crystal; space group; system; theory; remark; highest-frequency Γ mode without LO–TO splitting [cm^-1]; measured
InCu3Au2; P-6m2; -; DFT-PBEsol; without LO-TO splitting; 245; -
As2STeSe; P2/m; on the lattice of Sb2STeSe; r2SCAN+rVV10; without LO-TO splitting; 221; -
AlIn2NAs2; P3m1; -; DFT-PBEsol; without LO-TO splitting; 670; -
AgSn4; Ccce; -; MACE-MPA-0 (machine-learned potential); without LO-TO splitting; 127; -
Cd3MgO4; P-43m; -; DFT (r2SCAN); without LO-TO splitting; 504; -
RbK3Ge2As4; Cm; -1% uniaxial strain along [100]; DFT-PBEsol; without LO-TO splitting; 270; -
CaMnF6; R-3; +1.5% biaxial strain in the (0001) plane; HISS; without LO-TO splitting; 679; -
Ni2TaP2; P-3m1; -; DFT-PBEsol; without LO-TO splitting; 420; -
ZrTa2Ge6; C222; -; SevenNet-l3i5 (machine-learned potential); without LO-TO splitting; 265; -
chalcopyrite cadmium germanium diarsenide; I-42d; -; GAM; without LO-TO splitting; 234; highest zone-centre phonon = 274 cm⁻¹ (at room temperature, by Raman scattering, on a slice of an ingot)
Zn4MgSe3Te2; R3m; +1% biaxial strain in the (0001) plane; DFT (r2SCAN); without LO-TO splitting; 308; -
ZnTi2Ge3; Amm2; +2% biaxial strain in the (100) plane, other dimensions held; PET-OMAD-S (machine-learned potential); without LO-TO splitting; 290; -